DFT results

wurtzite BeO in P63mc was studied in HSE06, where its calculated Eg equals 9.58 eV. Experiment gives it a band gap of 10.6 eV (wurtzite).
Within HSE06, Cs2KSc3Zr2S10 in #8 is found to have a calculated Eg of 2.44 eV.
Within r2SCAN, InNbO3 in #227 is found to have a calculated Eg of 0.00 eV.
Within DD-r2SCANH with spin-orbit coupling, mercury selenogallate in #121 is found to have a calculated Eg of 1.73 eV. As measured, HgGa2Se4 (I-4) has a band gap of 1.93 eV (a direct gap, at an unstated temperature).
Within DD-r2SCANH, Sc2(CN2)3 in R-3c is found to have a calculated Eg of 5.54 eV.
Within HSE06, ordered Hf0.5Ti0.5O2 in #35 is found to have a calculated Eg of 4.26 eV. Experiment gives Hf0.5Ti0.5O2 (orthorhombic, Pbcn) an optical gap of 3.42 eV (film, as deposited, indirect allowed transition, XPS Hf:Ti 0.48:0.52, optical absorption).
CsPtBr3 in C2/m was studied in HSE06, where its calculated Eg equals 2.85 eV.
LiCeNF2 in #63 was studied in HSE06, where its calculated Eg equals 2.60 eV.
MgSb2Te4 in #166 was studied in HSE06, where its calculated Eg equals 0.94 eV.
Cd3Sb2S4Br4 in #12 was studied in HSE06, where its calculated Eg equals 2.20 eV.
Within HSE06, NaY(IO3)4 in #9 is found to have a calculated Eg of 4.61 eV.
Within GW (G₀W₀@r2SCAN), Sr2HfZrO6 in P21/c is found to have a calculated Eg of 6.21 eV.
Within rev-vdW-DF2, NaAcBi2Te in P4/nmm is found to have a calculated Eg of 0.00 eV.
MgSc2Te2Br4 in #12 was studied in HSE06, where its calculated Eg equals 1.78 eV.
Within an optimally tuned hybrid with spin-orbit coupling, BiGaO3 in #161 is found to have a calculated Eg of 4.32 eV.
Within DD-r2SCANH with spin-orbit coupling, ZnGa2TiN4 in #7 is found to have a calculated Eg of 4.62 eV.